First-principles data

Calculations on RhZnSn [F-43m] with r2SCAN+rVV10 yield a density of states within about 0.4 eV of the Fermi level of 0.433 states/eV per atom.
With PET-OMAD-S (machine-learned potential), we obtain for BaI4 [P-1] a volume of 45 Å³/atom.
Calculations on MgCuAgGeO4 [I-4] with vdW-DF-C09 yield a formation energy of -1.4 eV/atom.
With DFT-PBEsol, we obtain for Mo on the Al site (Mo_Al) in alumina [Pbcn] (with 12.5% molybdenum) a net spin moment of the cell of 3 μB.
With optPBE-vdW, we obtain for a neutral Cu antisite on the Hf site (Cu_Hf) (8-fold site) in Hf5Cu3 [P4/mmm] (Hf-rich limit, 32-atom supercell) (remark: doubtful: it includes the strain energy of another functional's geometry) a formation energy of 0.8 eV.
Calculations on SrLaTeSe(11-20) [R3m] (4.4 Å thin film) with DFT-HSE06 (remark: doubtful: it includes the strain energy of another functional's geometry) yield a surface energy of 0.7 J/m2.
With DFT (LDA), we obtain for Lu on the La site (Lu_La) in LaCo2 [P6/mmm] (1 out of 8) a substitution energy of -0.4 eV.
With DFT-PBEsol, we obtain for P on the O site (P_O) in Ba2LaTaO6 [R-3] (1 out of 18) (remark: doubtful: the cell isn't fully relaxed) a net spin moment of the cell of 0.496 μB and a largest spin moment on one atom of 0.235 μB.
Calculations on a neutral P vacancy (V_P) in BSiPN4 [R3] (supercell of 49 atoms) with DFT (LDA) yield a calculated gap between filled and empty levels of 0.961 eV.
Calculations on the (100) surface of Au8Sn [I4/mmm] (8.8 Å film) with DFT-PBEsol yield a mean distance to the nearest neighbour of 2.781 Å, a distance between the film's outermost nuclei of 7.095 Å and a shortest distance between two atoms of 2.760 Å.
With DFT-HSE06, we obtain for a neutral Ni antisite on the Nb site (Ni_Nb) in NbNi5 [F-43m] (supercell of 24 atoms) a density of states within about 0.4 eV of the Fermi level of 0.416 states/eV per atom, a spin polarisation near the Fermi level of -11.23 %, a net spin moment of the cell of 11.21 μB and a largest spin moment on one atom of 1.311 μB.
Calculations on ordered Sr1.5Ca0.5Zn(110) [P4mm] (5.4 Å thin film) with DFT-r2SCAN yield a density of states within about 0.2 eV of the Fermi level of 1.074 states/eV per atom.
With B1WC, we obtain for ZnP2 [Pna21] an onset of strong absorption (10 per μm) of 3.117 eV, a reflectance at 589 nm of 26.89 %, a refractive index at 589 nm of 3.154, an extinction coefficient at 589 nm of 0.000, a refractive index at 193 nm of 2.600 and an extinction coefficient at 193 nm of 2.520. In experiments on ZnP2 (P41212), the refractive index is 3.115 (single crystal, at 632.8 nm, along c, 293 K).
Calculations on the (010) surface of Na2Cu2CrTe4 [C2/m] (5.9 Å film) with DFT (LDA) yield a density of states within about 0.2 eV of the Fermi level of 0.232 states/eV per atom, a spin polarisation near the Fermi level of 99.36 % and a largest spin moment on one atom of 3.732 μB.
With DFT-r2SCAN, we obtain for a neutral Cu vacancy (next to 11 Cu and 1 Pt) in PtCu8 [I4/mmm] (27-atom cell) a mean outward shift of the defect site's first shell of neighbours of -0.020 Å and a largest shift of a host atom of 0.051 Å.
With MACE-MPA-0 (machine-learned potential), we obtain for Ce substituting for La in CaLa2Cu3 [P4/mmm] (1 in 8) a substitution energy of 0.3 eV.
With DFT-r2SCAN, we obtain for a neutral In vacancy (V_In) (site 3 of 3) in In3Ga3AsSb5 [P3m1] (supercell of 36 atoms) a mean outward shift of the defect site's first shell of neighbours of -0.474 Å and a largest shift of a host atom of 0.495 Å.
Calculations on the (11-20) surface of Ti4Ru [R-3m] (8.8 Å film) with TM yield a density of states within about 0.2 eV of the Fermi level of 1.258 states/eV per atom.
Calculations on Ir on the Co site (Ir_Co) in Heusler TiCo2Al [Fm-3m] (1 out of 16) with rMS-RPBEl (remark: doubtful: it includes the strain energy of another functional's geometry) yield a substitution energy of -0.8 eV.
With OFR2, we obtain for RuFeSi [Cmcm] a net magnetic moment of 0.7 μB/atom.
Calculations on P on the Te site (P_Te) (3-fold site) in AgInZrTe3 [P-1] (1 out of 18) with r2SCAN-L yield a calculated gap between filled and empty levels of 0.000 eV.
With HSE06+D3, we obtain for Te4O4Se3S [Cm] a volume of 21 Å³/atom.
With DFT-PBEsol, we obtain for AgAuSn [F-43m] a calculated band gap of 0.0 eV.
With DFT-PBEsol, we obtain for YPt2In(010) [P21/m] (4.4 Å thin film) a surface energy of 1.3 J/m2.